Compound; Symmetry; System; experiment; Functional; Remark; Result
Cl2F2PbSn; P4mm, no. 99; -; -; HSE06@PBE; -; computed smallest direct gap 4.150 eV
hcp Ag; P63/mmc; -; volume 17.81 Å³/atom (diffraction); PBE+D3(BJ); -; volume 17 Å³ per atom
rhombohedral BaO3Ti; R3m, no. 160; -; volume 12.84 Å³/atom (diffraction); DFT-LDA; -; volume 12 Å³ per atom
Al4AsP2Sb; Pmm2, no. 25; -; -; GGA-PBEsol; -; electron effective mass 0.27 electron masses
Na6Sn2Zn; C2/m, no. 12; -1.6% isotropic strain within the (010) plane; unstrained Na6Sn2Zn (C2/m): volume 28.26 Å³/atom (293 K, diffraction); DFT-LDA; -; volume 25 Å³ per atom
Ga3SbS4; I4/mmm; -4.5% biaxial strain in the (001) plane, other dimensions held; -; RPBE; doubtful; density of states within about 0.2 eV of the Fermi level 0.418 states/eV per atom
Li2TiWO6; R3; -; -; PET-OMat-S+D3(BJ) (machine-learned potential); -; "shear modulus (Hill average) 79.73 GPa; Young's modulus (Hill average) 198.1 GPa; elastic constant C11 228.0 GPa; elastic constant C12 62.46 GPa; elastic constant C13 79.56 GPa; elastic constant C33 258.3 GPa"
Co2Ge3Ni2Si; Pm, no. 6; same cell size and shape as Pd2Ni2SiGe3; -; r²SCAN; -; "mean distance to the nearest neighbour 2.371 Å; mean distance from the Co site to its 10 nearest neighbours 2.609 Å"
Br5IPbRb2Sn; Pmmm, no. 47; -; -; MACE-MPA-0 (machine-learned potential); -; formation energy -1.3 eV per atom
NTi; P63/mmc, no. 194; -; -; r2SCAN+rVV10; -; "density of states within about 0.2 eV of the Fermi level 0.471 states/eV per atom; mean Fermi velocity 5.007 10⁵ m/s"
Mg3O4Zn; R-3m, no. 166; -; -; GGA-PBE; -; formation energy -2.4 eV per atom
Al3LuO6; R3, no. 146; -; -; r²SCAN; -; electron effective mass 0.42 electron masses
AlCrN2Ti4; P-6m2, no. 187; uniaxial strain ε = -0.5% along [0001]; -; r²SCAN; -; "density of states within about 0.2 eV of the Fermi level 0.536 states/eV per atom; spin polarisation near the Fermi level 14.38 %; largest spin moment on one atom 2.882 μB"
CaH12O6Br2; P321; +1% uniaxial strain along [0001], other dimensions held; -; MACE-MPA-0 (machine-learned potential); -; "energy relative to the unstrained cell 0.099 meV/atom; uniaxial stress, positive in tension 0.279 GPa"
GeSi5; Pmma, no. 51; at 4.5 GPa; -; AM05; doubtful; electron effective mass 0.25 electron masses
SnSb2Te4; -; sheet, -0.8% biaxial strain in its plane; -; GGA-PBE; -; electron affinity 4.2 eV